Computed values

GW (G0W0@r2SCAN) predicts that MgZn3S4 in P-43m (-4.5% biaxial strain in the (001) plane, other dimensions held) has a theoretical energy band gap of 4.26 eV. In experiments on Zn0.75Mg0.25S (alloy, P63mc), the band gap is 3.95 eV (film, 300 K, optical transmission). GW (G0W0@HSE06) gives aluminum nitride (AlN) in F-43m (+0.75% strain applied along the [111] axis) a theoretical energy band gap of 5.32 eV. Measurements on unstrained AlN (zinc blende, F-43m) find a band gap of 5.34 eV (indirect). DFT (r2SCAN) predicts that AuAgK₂Cs₂Sb₂ in P-1 has a theoretical energy band gap of 1.13 eV. DFT (r2SCAN) gives TiNb2Mn3 in P4/mmm (+1% uniaxial strain along [100], other dimensions held) a theoretical energy band gap of 0.00 eV. M08-SO predicts that SnSc₂S₄ in R-3m (remark: doubtful: the k-points may have missed a band edge, or a crossing of bands) has a theoretical energy band gap of 1.92 eV. hybrid DFT (HSE06) predicts that CuPt-ordered InAs₀.₅Sb₀.₅ has a theoretical energy band gap of 0.00 eV. Measurements on InAs0.5Sb0.5 (alloy, zinc blende, F-43m) find a band gap of 0.11 eV (film, 5 K, magneto-infrared transmission). HISS gives Nb₃Ge₅As in C2 a theoretical energy band gap of 0.00 eV. hybrid DFT (HSE06) gives InBN₂ in P-4m2 (biaxial ε_∥ = +1.5%, (110) plane) a theoretical energy band gap of 1.78 eV. r2SCAN+rVV10 gives SnHfS₄ in P3m1 (biaxial ε_∥ = +1.5%, (0001) plane) a theoretical energy band gap of 1.41 eV. hybrid DFT (HSE06) predicts that Ag4Zn2InGa in Cmmm (+0.75% uniaxial strain along [001]) has a theoretical energy band gap of 0.00 eV. optB88-vdW gives CrB-type vanadium monoboride in Cmcm (biaxial ε_∥ = +2.4%, (100) plane) a theoretical energy band gap of 0.00 eV. In experiments on unstrained VB (Cmcm), the band gap is 0 eV (metallic, no gap). DFT (r2SCAN) predicts that A15 AuTa₃ (biaxial ε_∥ = +1%, (001) plane) has a theoretical energy band gap of 0.00 eV. In the lab, unstrained AuTa3 (A15, Pm-3n) shows a band gap of 0 eV (a metal, no gap).